Task: estimate the r2SCAN result for a Zn atom (bonded to 5 O; 2.01 Å from the defect) at an O vacancy (charge +2; the missing O was bonded to 2 In and 2 Zn; nearest metals Zn at 2.0 Å, In at 2.2 Å, In at 2.5 Å, Zn at 2.6 Å and Ga at 3.1 Å) in amorphous form of InGaZnO4 (remark: not checked against measurements; a learned potential made the glass; includes a lasting rearrangement of the glass; without the cell's charged background, about 0.2 eV higher per unit of positive charge; with the core hole its sign may differ).
Answer: initial-state zinc 1s core-electron binding energy minus its mean value in the film without defects 0.43 eV and Zn 1s binding energy shift in the initial-state approximation, relative to the same atom without the defect 0.35 eV

Task: estimate the ωB97M-V//ωB97X-D3(BJ) result for the NbF4(OH2) + F⁺ dissociation channel of the isolated, rearranged NbF5(OH2)⁺ ion (remark: not checked against measurements).
Answer: D(0 K) 11.03 eV

Q: What does r²SCAN+rVV10 give for HfO2:Cr (18.8 cat%) in the monoclinic P21/c phase with compensating V_O on 4.69% of sites (stress-free, one quasi-random Hf26Cr6O61 cell) (remark: not checked against measurements)?
A: The short lattice constant of the pseudocubic cell is 5.073 Å, the bpc (apc ≤ bpc ≤ cpc) is 5.118 Å and the longest edge of the pseudocubic cell is 5.240 Å.

Q: What does a mean-field microkinetic model on optB88-vdW//rev-vdW-DF2 (worse than guessing on published processes) give for thermal ALD of Mo3Si on Si-terminated Mo3Si(110) from Mo(PF3)6, then Si3H8 (doses: 10 Pa for 2 s then 100 Pa for 10 s, with 5 s purges) (remark: this model missed its lab check; no growth of Mo3Si; that may be false, as this functional puts deposition too far uphill)?
A: The net number of Mo atoms deposited per unit area per cycle at 400 °C is 0.00 atoms/nm² and the net number of Si atoms deposited per unit area per cycle at 400 °C is 0.00 atoms/nm².

Task: estimate the RPBE//rev-vdW-DF2 result for the elementary step *N(CH3)2 + *HCOOH → *HN(CH3)2 + *HCOO on the Mo(321) surface.
Answer: activation barrier from reactants adsorbed at infinite separation 1.69 eV

Task: estimate the r2SCAN result for hexagonal N6Nb5 (P6_3/mcm).
Answer: cell length a 5.210 Å and lattice parameter c 10.405 Å
In experiments on it, a = 5.193, c = 10.38 Å (diffraction).

Q: What does r2SCAN give for the (H_i–La_Zr) defect complex in baddeleyite (zirconia) (charge 0, C1 symmetry, local vibrational mode: the highest of 2, mainly a stretch of O-H) (remark: the structure may be metastable in r2SCAN)?
A: The kinetic energy distribution (KED) fraction for the H atom in the defect is 0.94 and the fractional contribution to the kinetic energy of the mode from one oxygen atom located 0.98 Å from the defect hydrogen is 0.06.

Q: What does r2SCAN give for P on Sc's site in ScAl7N8 (Cm) (an ordered alloy)?
A: The shortest P–N bond length, q = +2 is 1.69 Å, the off-centre displacement of the P atom at charge +2 is 0.05 Å, the shortest P–N bond length, q = 0 is 1.76 Å and the off-centre displacement of the P atom at charge 0 is 0.03 Å.